rhombohedral TiF3 (space group R-3c)
functional: r2SCAN
heat of formation: -3.7 eV atom⁻¹
measured: formation enthalpy -1436.2 kJ/mol, or -3.7213 eV/atom (298 K)

CsSnI3 (space group Pnma)
functional: HSE06
remark: it relaxed far from the starting structure
heat of formation: -1.0 eV atom⁻¹

tetragonal strontium acetylide
functional: revTPSS
cell length a: 4.097 Å
lattice constant c: 6.811 Å
measured: a = 4.114, c = 6.766 Å (powder, diffraction)

Tl4CdI6 (space group P4/mnc)
functional: r²SCAN+D4
cell length a: 9.368 Å
lattice constant c: 9.824 Å
measured: a = 9.231, c = 9.595 Å (293 K, diffraction)

orthorhombic Cu$_3$Bi$_6$S$_{10}$I (space group Pnma)
functional: r²SCANh
computed E$_{gap}$: 1.3 eV

TlCl (space group Pm-3m)
functional: r2SCAN
cell length a: 3.839 Å
measured: a = 3.84 Å

triclinic Ag$_2$KSbS$_3$ (space group P-1), with r2SCAN cell and atomic positions
functional: PBE0
computed minimum direct band gap: 3.30 eV

layered VLiO$_2$ (space group R-3m)
functional: r²SCANh
computed E$_{gap}$: 1.7 eV